First-principles data

[DFT (r2SCAN)] Fe2CoGe (F-43m): calculated energy gap = 0.00 eV
[DFT (r2SCAN)] Sr5Ti5O13 (P4/m): calculated energy gap = 0.00 eV
[an optimally tuned hybrid with spin-orbit coupling] Lu2WO6 (P2/c): calculated energy gap = 5.31 eV
[DFT (r2SCAN)] Zr2Al3 (Fdd2): calculated energy gap = 0.00 eV
[DD-RSH-CAM with spin-orbit coupling] La3ScS6 (R-3): calculated energy gap = 4.02 eV
[DD-r2SCANH with spin-orbit coupling] dolomite-type barium titanium borate: calculated energy gap = 5.44 eV
[DFT (r2SCAN)] ZrIrAl5 (P4/mmm): calculated energy gap = 0.00 eV
[hybrid DFT (HSE06)] Hf7TiO16 (P-1): calculated energy gap = 4.67 eV
[hybrid DFT (HSE06)] CaFe2O4-type strontium indate: calculated energy gap = 3.51 eV [experimental value: band gap = 3.8 eV (orthorhombic, powder, UV-vis diffuse reflectance)]
[hybrid DFT (HSE06)] MgAuF5 (C2/c): calculated energy gap = 4.33 eV
[r2SCAN+rVV10] BaAs (P-62m): calculated energy gap = 0.58 eV
[hybrid DFT (HSE06)] Bi2SiO5 (Cmc21): calculated energy gap = 4.04 eV